Calculated properties

Mg3P2 [P-3m1]
functional: PBE0
calculated lowest direct band-gap energy E_dir: 3.309 eV
experiment: Mg3P2 (Ia-3): band gap 1.6 eV (approximate value)

TeF4 [P212121]
functional: PBEsol+D3(BJ)
hole conductivity effective mass (directional harmonic mean): 0.690 m_0

paraelectric NbLiO3
functional: PBE
remark: doubtful: it includes the strain energy of another functional's geometry
formation enthalpy: -2.52 eV per atom
experiment: NbLiO3 (rhombohedral, R3c): formation enthalpy -1342 kJ/mol (powder, 298 K, oxide melt solution calorimetry with thermochemical cycle)

Sc2In3Al3N8 [Cmm2], +1.5% shear strain between [100] and [001]
functional: HSE06
calculated lowest direct band-gap energy E_dir: 2.625 eV

Ni8PtCoFe2 [Amm2], under uniaxial strain of -3.6% in the [001] direction, other dimensions fixed
functional: EAM (force field)
strain energy per atom: 15.66 meV/atom
tension-positive uniaxial stress: -13.26 GPa

hcp Ru [P63/mmc], +2% biaxial strain in the (0001) plane
functional: EAM (force field)
cell volume per atom: 14.2 A^3/atom
experiment: unstrained Ru (P63/mmc): volume 13.57 Å³/atom (diffraction)

MoW2S6, two-dimensional (2D) nanosheet, +0.5% equibiaxial in-plane strain
functional: rVV10
CBM depth below vacuum: 4.12 eV

δ′-Ti2N, ε_biax = -0.8% in the (001) plane
functional: PBE
out-of-plane strain ε⊥ for the (001) orientation: 0.469 %

Sc5BN6 [P3m1]
functional: SevenNet-0 (machine-learned potential)
cell volume per atom: 13.4 A^3/atom

MoZrO6 [Pmm2], ε_biax = -3% in the (100) plane
functional: PBEsol
calculated energy gap: 0.00 eV

TlPt5Si [P4/mmm], ε_biax = +0.75% in the (001) plane
functional: PBEsol
lattice parameter along the a axis: 3.989 Å
unit-cell parameter c: 7.093 Å
density: 17.78 g cm⁻³
⟨dNN⟩: 2.557 Å
shortest Si–neighbor distance in the first coordination shell: 2.451 Å
longest center-to-vertex distance in the Si coordination polyhedron: 2.451 Å

CoPtFe2 [Pmmm]
functional: SCAN
DOS near EF (about ±0.2 eV): 0.669 states/eV per atom
average Fermi velocity: 4.213 10⁵ m/s
spin polarisation of the electronic states near the Fermi level: -57.65 %
max. atomic spin moment ms: 3.015 μB

TiSnPb2O6 [P4mm], ε_biax = -1.5% in the (001) plane
functional: PBE
remark: doubtful
average in-plane normal stress (+ tensile, − compressive): 0.126 GPa

α-Sn [Fd-3m], +1.5% biaxial strain in the (001) plane
functional: r2SCAN+SOC
DOS near EF (about ±0.2 eV): 0.047 states/eV per atom

fluorite-type CoSi2 [Fm-3m], -2.25% biaxial strain in (111), no Poisson relaxation
functional: PBEsol
DOS near EF (about ±0.2 eV): 0.319 states/eV per atom
average Fermi velocity: 7.831 10⁵ m/s
strain energy per atom: 19.38 meV/atom
average in-plane normal stress (+ tensile, − compressive): -11.50 GPa

gamma-CuBr [F-43m]
functional: PBE
bulk modulus: 43 GPa
experiment: bulk modulus 36.6 GPa (powder, high-pressure neutron diffraction)